{"compound": "GaIn₅As₂Sb₄", "space_group": "No. 5", "system": "(100)-oriented surface, slab thickness = 13.4 Å", "method": "PBEsol", "calculated lowest direct band-gap energy E_dir [eV]": 0.167}
{"compound": "PbSnTe2", "space_group": "R-3m", "system": "(11-20) surface, 6.7 Å film", "method": "HSE06", "workfunction [eV]": 4.25}
{"compound": "SrAs₂O₆", "space_group": "No. 193", "system": "(10-11)-oriented surface, slab thickness = 5.9 Å", "method": "r²SCAN+D3(BJ)", "IP [eV]": 7.39}
{"compound": "Ga9NAs8", "space_group": "P31m", "system": "neutral As vacancy (site 3 of 3), 36-atom cell, from the pure elements", "method": "r²SCAN+D4", "E_form [eV]": 3.13}
{"compound": "SrRhGe2Si", "space_group": "I4mm", "system": "neutral Si-on-Ge antisite, 25-atom cell", "method": "r²SCAN+D3(BJ)", "DOS within ~0.4 eV of E_F [states/eV per atom]": 0.359}
{"compound": "In5P2As3", "space_group": "F222", "system": "Se substituting for As (site 2 of 2), 1 in 9", "method": "r2SCAN", "substitution energy [eV]": 0.29}
{"compound": "LuLiC₂O₆", "space_group": "No. 148", "method": "vdW-DF-C09", "calculated widest gap in the density of states around E_F [eV]": 4.391, "calculated energy separation between the highest filled and lowest empty states [eV]": 4.391}
{"compound": "Y₂NO", "space_group": "No. 166", "system": "C-for-N substitution (CN), 1 of 7 replaced", "method": "r2SCAN", "DOS within ~0.4 eV of E_F [states/eV per atom]": 0.238}
{"compound": "SrTa2O6", "space_group": "P4/mmm", "system": "Hf substituting for Ta, 1 in 8", "method": "r2SCAN", "remark": "doubtful", "substitution energy [eV]": 0.98}
{"compound": "Mg₂SeTe", "space_group": "No. 123", "system": "(110)-oriented surface, slab thickness = 17.1 Å", "method": "SevenNet-0 (machine-learned potential)", "surface formation energy [J m⁻²]": 0.13}
{"compound": "β-AuTi₃", "system": "Ni-for-Ti substitution (NiTi), 1 of 24 replaced", "method": "PBEsol", "DOS within ~0.4 eV of E_F [states/eV per atom]": 1.042}
{"compound": "LaZrCo10", "space_group": "Pmmm", "system": "neutral Co vacancy (site 3 of 5), 24-atom cell, from the pure elements", "method": "PBEsol", "E_form [eV]": 1.16}
{"compound": "tin monoarsenide", "system": "slab model of the (100) surface, ~8 Å thick, outermost Sn replaced by In", "method": "PBEsol", "remark": "doubtful", "DOS within ~0.2 eV of E_F [states/eV per atom]": 0.377}
{"compound": "BaYPt2P2", "space_group": "P-3m1", "system": "(11-20) surface, 6.2 Å film", "method": "HSE12s", "DOS within ~0.2 eV of E_F [states/eV per atom]": 0.598}
{"compound": "Mg₃HgCdSe₅", "space_group": "No. 8", "method": "PBEsol", "calculated E_gap [eV]": 0.53}
{"compound": "ZnSnPSb", "space_group": "Cc", "method": "PBEsol", "lowest optical phonon frequency at Γ (imaginary shown as negative) [cm-1]": 54.78}
{"compound": "GaCuSr₂O₃S", "space_group": "No. 129", "method": "DD-r²SCANH", "calculated widest gap in the density of states around E_F [eV]": 2.751, "calculated energy separation between the highest filled and lowest empty states [eV]": 2.751, "expt.": "band gap = 2.43 eV (powder, diffuse reflectance)"}
{"compound": "Ru₂Ba₃NaO₉", "space_group": "No. 164", "system": "Sr-for-Ba substitution (SrBa) (site 1 of 2), 1 of 6 replaced", "method": "HSE06", "DOS within ~0.4 eV of E_F [states/eV per atom]": 0.419}
{"compound": "U₂PN₂", "space_group": "No. 164", "system": "Sb-for-P substitution (SbP), 1 of 6 replaced", "method": "r2SCAN", "remark": "doubtful: it includes the strain energy of another functional's geometry", "substitution energy [eV]": 1.63}
{"compound": "CrV₂S₆", "space_group": "No. 12", "system": "freestanding sheet, 1-layer slab", "method": "HSE06+D3(BJ)", "remark": "doubtful: it includes the strain energy of another functional's geometry", "E_form [eV/atom]": -0.87}
{"compound": "SnPb₄SSe₄", "space_group": "No. 87", "system": "(100)-oriented surface, slab thickness = 4.8 Å", "method": "r2SCAN", "EA [eV]": 4.13}
{"compound": "Rh2NiSn", "space_group": "Fm-3m", "system": "(110) surface, 8.6 Å film", "method": "HSE06", "remark": "doubtful", "workfunction [eV]": 4.46}
{"compound": "HfTaSe3Te", "space_group": "P3m1", "system": "I substituting for Te, 1 in 4", "method": "HSE03", "DOS within ~0.4 eV of E_F [states/eV per atom]": 0.283}
{"compound": "Mo2V2S5Te3", "space_group": "P3m1", "system": "Sb substituting for Te (site 1 of 3), 1 in 9", "method": "rVV10", "DOS within ~0.4 eV of E_F [states/eV per atom]": 0.458, "spin polarization around the Fermi energy [%]": -18.98, "total spin magnetic moment of the cell [μ_B]": 4.533, "largest local magnetic moment (spin contribution) [μ_B]": 0.714}